Within Vashishta (force field), alpha-cristobalite SiO$_2$ (space group P4$_1$2$_1$2, No. 92) (at a pressure of 1.5 GPa) is found to have a minimum optical phonon frequency ω$_{min}$ at the Γ point (imaginary modes negative) of 69.72 1/cm.
InGaP$_2$ (space group P3m1, No. 156) was studied in GFN1-xTB (tight binding), where its elastic constant C$_{44}$ equals 26.26 GPa, its Poisson's ratio (Hill) equals 0.301, its H$_V$ (empirical estimate) equals 4.925 GPa, its longitudinal sound velocity v$_l$ (polycrystalline) equals 5.197 km/s, its aggregate shear-wave velocity V$_S$ equals 2.773 km/s and its Θ$_D$ (elastic) equals 319.2 K.
BaGeO$_3$ (space group P6$_3$mc, No. 186) was studied in LDA, where its hole conductivity effective mass (directional harmonic mean) equals 2.119 mₑ.
YIn$_2$Al$_2$N$_5$ (space group Cm, No. 8) (+2% strain applied along the [010] axis) was studied in HSE06@PBE, where its computed energy gap equals 2.2 eV.
Fe$_2$Ge$_3$Si (space group Fmm2, No. 42) ([001]–[010] shear strain: +1.5%) was studied in PET-OMat-S (machine-learned potential), where its strain-induced change in total energy equals 0.986 meV atom⁻¹ and its shear stress σ$_s$ equals 1.536 GPa.
Within PBEsol, rock salt AgBr (space group Fm-3m, No. 225) is found to have an atomic volume of 23 Å3/atom. Experimentally, it has a volume of 24.07 Å³/atom (diffraction).
TaPtS$_4$ (space group P2/m, No. 10) (at a pressure of 1 GPa) was studied in LDA, where its DOS near E$_F$ (about ±0.2 eV) equals 0.562 states/eV per atom.
Within PBE, KMgH3 (space group Pm-3m) (+1.5% biaxial strain in the (001) plane, other dimensions held) (remark: without LO-TO splitting) is found to have a highest Γ-point phonon frequency of 1150 1/cm.
Cu$_2$InGaSe$_4$ (space group I-4, No. 82) (-2% (001) biaxial strain) was studied in LDA, where its strain-induced change in total energy equals 4.387 meV atom⁻¹ and its average in-plane stress (tensile positive) equals -1.579 GPa.
Zn$_2$PCl (space group P3m1, No. 156) (-0.75% (0001) biaxial strain) was studied in PBEsol+D3(BJ), where its strain-induced change in total energy equals 1.239 meV atom⁻¹ and its average in-plane stress (tensile positive) equals -1.306 GPa.
Within PBE, In$_2$Ag$_4$Cl$_5$Br (space group P3m1, No. 156) (+1% (10-10) biaxial strain) is found to have a hole conductivity effective mass (directional harmonic mean) of 1.110 mₑ, a strain-induced change in total energy of 0.298 meV atom⁻¹ and an average in-plane stress (tensile positive) of 0.181 GPa.
Within PBE+D3(BJ), GaAl$_5$Sb$_6$ (space group Pm, No. 6) ([010]–[100] shear strain: +3.38%) is found to have a computed minimum direct energy gap of 0.764 eV.
BaPb$_2$Sn$_3$O$_9$ (space group P4/mmm, No. 123) (+1% (001) biaxial strain) was studied in PBEsol, where its electron effective mass m* equals 0.17 mₑ.
Within SevenNet-l3i5 (machine-learned potential), Mg$_2$ZrTiO$_6$ (space group P4/mmm, No. 123) is found to have a Voigt–Reuss–Hill shear modulus of 67.92 GPa, a Young's modulus (Voigt–Reuss–Hill average) of 179.8 GPa, an elastic constant C$_{11}$ of 260.7 GPa, an elastic constant C$_{12}$ of 162.1 GPa, an elastic constant C$_{13}$ of 90.34 GPa and an elastic constant C$_{33}$ of 318.0 GPa.
Within r2SCAN, Cs$_2$Pb$_2$Cl$_3$Br$_3$ (space group P-4m2, No. 115) is found to have a hole conductivity effective mass (directional harmonic mean) of 0.195 mₑ.
cubic BaZrO3 (space group Pm-3m) was studied in GW (G0W0 from PBE), where its computed minimum direct energy gap equals 4.769 eV. Experimentally, it has a smallest direct gap of 4.86 eV (cubic perovskite, UV-visible transmittance).
LiCoOSe (space group R3m, No. 160) (at a pressure of 3 GPa) was studied in PBEsol, where its electron effective mass m* equals 1.84 mₑ.
Within MACE-MPA-0 (machine-learned potential), La2ScInO6 (space group Fm-3m) is found to have an atomic volume of 14 Å3/atom.
Within PBEsol, Na2HfMoO6 (space group R3) (+1.5% uniaxial strain along [1-100]) (remark: doubtful) is found to have an electron effective mass m* of 0.51 mₑ.
Within r2SCAN, ScAlN$_2$ (space group P4/mmm, No. 123) is found to have a minimum optical phonon frequency ω$_{min}$ at the Γ point (imaginary modes negative) of 146.4 1/cm.
HgCd3S3Se (space group P3m1) was studied in PBE, where its Voigt–Reuss–Hill shear modulus equals 15.90 GPa, its Young's modulus (Voigt–Reuss–Hill average) equals 43.15 GPa, its elastic constant C$_{11}$ equals 72.85 GPa, its elastic constant C$_{12}$ equals 42.78 GPa, its elastic constant C$_{13}$ equals 35.01 GPa and its elastic constant C$_{33}$ equals 82.40 GPa.
Within PET-OMat-S (machine-learned potential), WMoAl10 (space group P312) is found to have a Voigt–Reuss–Hill shear modulus of 100.8 GPa, a Young's modulus (Voigt–Reuss–Hill average) of 244.7 GPa, an elastic constant C$_{11}$ of 258.4 GPa, an elastic constant C$_{12}$ of 73.92 GPa, an elastic constant C$_{13}$ of 81.63 GPa and an elastic constant C$_{33}$ of 296.5 GPa.
Ge2N2O (space group Cmc21) (-2.4% biaxial strain in the (100) plane) was studied in PBEsol, where its computed minimum direct energy gap equals 2.900 eV.
Within PBE, In$_2$GaS$_3$ (space group Immm, No. 71) (-1.5% (001) biaxial strain) is found to have an atomic volume of 22 Å3/atom.
α-Al$_2$O$_3$ (space group R-3c, No. 167) was studied in MACE-MPA-0 (machine-learned potential), where its formation energy equals -3.2 eV/atom. As measured, it has a formation enthalpy of -1675.7 kJ/mol (rhombohedral, 298 K).
Within HSE06, Zr$_2$Br$_3$Cl$_5$ (space group P1, No. 1) (biaxially strained by +2% in the (001) plane, cell otherwise fixed) is found to have a computed minimum direct energy gap of 4.297 eV.
Within PBE+U, inverse trirutile WV$_2$O$_6$ is found to have a formation energy of -2.4 eV/atom.
Within RPBE, Hf2MnCo (space group I4/mmm) (remark: doubtful: it includes the strain energy of another functional's geometry) is found to have a relative energy taking the P4/mmm atomic ordering with 33% unlike-species pairs as zero of 15.06 meV atom⁻¹.
Co3Pd2Ni2 (space group R3m) was studied in EAM (force field), where its elastic constant C$_{44}$ equals 49.11 GPa.
2H-WSe$_2$ was studied in r2SCAN+rVV10, where its atomic volume equals 21 Å3/atom. Measurements on it find a volume of 20.15 Å³/atom (diffraction).
Ta$_3$VSe$_{16}$I$_2$ (space group F222, No. 22) was studied in PBE (remark: doubtful: the gap is so narrow that the bands may be inverted), where its hole conductivity effective mass (directional harmonic mean) equals 0.284 mₑ.
Within PBEsol, Ba2YPaO6 (space group Fm-3m) (at 5 GPa) (remark: doubtful) is found to have a hole conductivity effective mass (directional harmonic mean) of 0.949 mₑ.